| crystal | symmetry | case | theory | remark | result | experiment |
|---|---|---|---|---|---|---|
| Hf2TaAlC4 | Pmmm | - | SevenNet-l3i5 (machine-learned potential) | without LO-TO splitting | top zone-centre optical mode 726 cm⁻¹ | - |
| AgTe2Y | P3m1, #156 | - | DFT (PBEsol) | - | volume per atom 30.5 Å³ per atom | - |
| CuGaC4N4 | P-43m | - | DFT (r2SCAN) | - | volume per atom 19.6 Å³ per atom | - |
| FeMn3 | Pm-3m, #221 | - | DFT (LDA) | - | formation energy per atom -0.04 eV per atom | - |
| B2InO6Sr | R-3, #148 | - | hybrid DFT (HSE06) | - | formation energy per atom -2.20 eV per atom | - |
| GeSb2Se2Te2 | R-3m | +1% biaxial strain in the (10-10) plane | DFT (r2SCAN) | - | frequency of the lowest Γ-point optical mode (negative values denote imaginary frequencies) -63.19 cm⁻¹ | - |
| BaO (barium oxide) | P63/mmc, #194 | - | PET-OMAD-S+D3(BJ) (machine-learned potential) | without LO-TO splitting | top zone-centre optical mode 278 cm⁻¹ | BaO (Fm-3m): highest zone-centre phonon = 146 cm⁻¹ (infrared TO mode) |
| Zn2SnSe4 | I-4 | - | DFT (r2SCAN) | - | volume per atom 25.6 Å³ per atom | - |
| L12 Ni3V | - | - | r2SCAN+rVV10 | - | net magnetization 0.27 μB/atom | - |
| MgRhScSn | F-43m, #216 | - | r2SCAN+rVV10 | - | formation energy per atom -0.55 eV per atom | - |
| AsIn5PSb3 | Imm2, #44 | - | DFT (PBEsol) | - | arithmetic mean of the Voigt and Reuss shear moduli 22.79 GPa; VRH-averaged elastic modulus E 59.15 GPa; Poisson's ratio (Voigt–Reuss–Hill average) 0.298; Vickers hardness (empirical model) 3.441 GPa; longitudinal wave velocity of the polycrystalline aggregate 3.778 km s⁻¹; polycrystalline transverse sound velocity 2.027 km s⁻¹ | - |
| H4PtSr2 | I4/mmm, #139 | - | hybrid DFT (HSE06) | - | calculated VBM–CBM gap 1.40 eV | - |
| B3N2P | I-4m2, #119 | -2.4% strain along the [110] axis, no transverse cell relaxation | DFT (r2SCAN) | - | energy relative to the unstrained structure 8.266 meV per atom; longitudinal stress in uniaxial tension (+) or compression (−) -13.97 GPa | - |
| AlN (aluminum nitride) | R3m, #160 | P = 5 GPa | GAM | - | calculated direct gap Eg,dir 4.462 eV | AlN (F-43m): smallest direct gap = 5.93 eV (film, spectroscopic ellipsometry) |
| BaO2 (barium peroxide) | Cmcm, #63 | - | DFT (PBEsol) | - | volume per atom 19.8 Å³ per atom | BaO2 (I4/mmm): volume = 16.33 Å³/atom (diffraction) |
| Gd2BiO2 | I4/mmm | +0.5% uniaxial strain along [001] | DFT (PBEsol) | - | a 3.867 Å; lattice parameter c 13.56 Å; crystal density 9.100 g/cc; average nearest-neighbor distance 2.503 Å; min. Gd–1NN distance 2.243 Å; longest Gd–X distance (X = first-shell neighbor) 2.243 Å | unstrained Gd2BiO2 (I4/mmm): a = 3.918 Å (powder) |
| AlCu3 | I4/mmm, #139 | lattice fixed to that of Co3Al | hybrid DFT (HSE06) | - | calculated VBM–CBM gap 0.00 eV | - |
| CsOsF6 (cesium hexafluoroosmate(V)) | R-3m, #166 | +2.4% [1-100]/[11-20] shear strain | hybrid DFT (HSE06) | without LO-TO splitting | top zone-centre optical mode 693 cm⁻¹ | - |
| Ag2HgGeSe2Te2 | Fmm2 | -3% uniaxial strain along [100] | SG4 | - | energy relative to the unstrained structure 2.715 meV per atom; longitudinal stress in uniaxial tension (+) or compression (−) -1.012 GPa | - |
| AgIrNi2 | R-3m, #166 | - | DFT (PBEsol) | - | incompressibility 218 GPa | - |
| Ba2CuO3 | Immm, #71 | under uniaxial strain of +1% in the [001] direction | PET-MAD-S 1.6 (machine-learned potential) | - | frequency of the lowest Γ-point optical mode (negative values denote imaginary frequencies) 91.91 cm⁻¹ | - |
| In4BiSb3S4 | P1 | - | r2SCAN+rVV10 | - | volume per atom 29.6 Å³ per atom | - |
| NiO (nickel oxide) | R-3m, #166 | under uniaxial strain of -3% in the [1-100] direction | hybrid DFT (HSE06) | - | net magnetization 0.00 μB/atom | - |
| RuGe2 | C2/m | at 10 GPa | DFT (r2SCAN) | - | a 8.871 Å; cell parameter along the b axis 3.019 Å; lattice parameter c 7.542 Å; crystal density 9.263 g/cc; average nearest-neighbor distance 2.447 Å; min. Ru–1NN distance 2.458 Å | - |
| PtS4Se2SnZr | Cm, #8 | - | DFT (LDA) | - | calculated VBM–CBM gap 0.39 eV | - |
| F4H2KRb | I422, #97 | - | OFR2 | - | volume per atom 14.1 Å³ per atom | - |
| CsCl-type CoFe | - | - | DFT (LDA) | - | net magnetization 2.31 μB/atom | saturation moment per atom = 2.42 μB (ordered alloy) |
| PdAl | P213 | +1% biaxial strain in the (001) plane | DFT (r2SCAN) | - | calculated VBM–CBM gap 0.00 eV | - |
| Al7In | Fm-3m, #225 | - | DFT (r2SCAN) | without LO-TO splitting | top zone-centre optical mode 304 cm⁻¹ | - |
| In2GaNAs2 | I-4m2 | - | DFT (r2SCAN) | - | volume per atom 21.8 Å³ per atom | - |
| La6MnN2Zn | I4/mmm, #139 | (110) plane strained biaxially by +2.4%, remaining dimensions unchanged | hybrid DFT (HSE06) | - | net magnetization 0.20 μB/atom | - |
| CdMg2Te4Zn | Amm2, #38 | - | DFT (r2SCAN) | - | calculated direct gap Eg,dir 1.906 eV | - |